According to DFT-HSE06, tetragonal MgAg2ZrSe4 in I-4 (with the lattice vectors of MgAg2TiSe4) has a theoretical bandgap of 2.56 eV.
At the DFT (LDA) level, Bi2FeAlO6 in P4/mmm shows a theoretical bandgap of 0.00 eV.
At the DFT (LDA) level, tetragonal Nb2W3TiC6 in P4mm shows a theoretical bandgap of 0.00 eV.
At the WC level, orthorhombic TlTaF8 in Amm2 shows a theoretical bandgap of 1.40 eV.
At the DFT-PBEsol level, triclinic Cu2SnSiBr12 in P-1 shows a theoretical bandgap of 0.00 eV.
At the TASK level, hexagonal SrPd2In in P63/mmc shows a theoretical bandgap of 0.00 eV.
At the DD-RSH-CAM level, B5P2AsSb2 in P1 (P1 order with 67% unlike pairs) shows a theoretical bandgap of 1.55 eV.
According to RS-DDH, orthorhombic Ag3NbS2Se2 in Cmm2 has a theoretical bandgap of 2.60 eV.
At the HISS level, Sb2AsTe in C2/m (+1.5% shear strain between [010] and [100]) shows a theoretical bandgap of 0.00 eV.
According to DFT-PBEsol, tetragonal Ni5TlAs in P4/mmm (with the lattice vectors of Ni5AlAs) has a theoretical bandgap of 0.00 eV.
According to DFT-PBEsol, hexagonal CaPdP in P63/mmc (biaxially strained by -1% in the (10-10) plane) has a theoretical bandgap of 0.00 eV.
According to mBEEF, monoclinic CoCuInSb in P2/m (-0.8% [010] uniaxial strain) has a theoretical bandgap of 0.00 eV.
According to PBEsol+SOC, tetragonal HoCoC in P42/mmc has a theoretical bandgap of 0.00 eV.
According to PBEsol+U, tetragonal AgTlCoCl4 in I-4 (two-up, one-down spin sequence) has a theoretical bandgap of 2.09 eV.
At the HSE12 level, BaAg2GeS3Se in P21 (-2% biaxial strain in the (100) plane) shows a theoretical bandgap of 1.93 eV.
At the BEEF-vdW level, tetragonal Rh6CuNiAl4 in I4/mmm shows a theoretical bandgap of 0.00 eV.
According to HSE06+D3, trigonal Hf4SnS7Se3 in P3m1 (+2.4% [11-20] uniaxial strain) has a theoretical bandgap of 1.24 eV.
At the HSE06+D3(BJ) level, C32H34N2O2S2 in P-1 (at 4.5 GPa) shows a theoretical bandgap of 1.42 eV.
According to DFT-HSE06, orthorhombic LaPdSi2 in Cmcm (biaxially strained by +1.5% in the (001) plane) has a theoretical bandgap of 0.00 eV.
At the SCAN0 level, trigonal NiPtO4 in P-3m1 (-2% [0001] uniaxial strain) shows a theoretical bandgap of 2.18 eV.
At the DFT-HSE06 level, cubic ZrNiCuIn in F-43m shows a theoretical bandgap of 0.00 eV.
According to DFT-HSE06, rhombohedral SrPdAs2O6 in R3m has a theoretical bandgap of 2.17 eV.
According to HISS, Co4Pt5Cu in P4/mmm (+1% biaxial strain in the (001) plane) has a theoretical bandgap of 0.00 eV.
According to GAM, rhombohedral In4Al3NAs6 in R3m (biaxially strained by +4.5% in the (0001) plane, cell otherwise fixed) has a theoretical bandgap of 0.00 eV.
According to mTASK, Rb2TiBrCl5 in I4mm (+2.25% uniaxial strain along [110], other dimensions held) has a theoretical bandgap of 2.89 eV.
According to DFT-HSE06, anti-CdI2-type Ti2O in P-3m1 (-3% [1-100] uniaxial strain) has a theoretical bandgap of 0.00 eV.
At the DFT-HSE06 level, triclinic CuBiW2O8 in P1 shows a theoretical bandgap of 2.19 eV. Experimentally, it has a band gap of 1.97 eV (powder, band-edge photoluminescence).
According to HSE06+D3(BJ), monoclinic XeC2O4F2 in C2/m (at 1.5 gigapascals) has a theoretical bandgap of 5.32 eV.
According to PBEsol+SOC, tetragonal Ti3Mo2Cu in P4/mmm has a theoretical bandgap of 0.00 eV.
According to DFT-r2SCAN, tetragonal Mn3Pd3Pt2Ni2 in P4mm has a theoretical bandgap of 0.00 eV.
According to BEEF-vdW, trigonal Pd4In3Sn3 in P3m1 has a theoretical bandgap of 0.00 eV.
At the WC level, B-Ta2O5 in C2/c (under uniaxial strain of +2.25% in the [100] direction, other dimensions fixed) shows a theoretical bandgap of 2.89 eV. Experimentally, unstrained Ta2O5 (Amm2) has a band gap of 4.0 eV (powder, diffuse reflectance).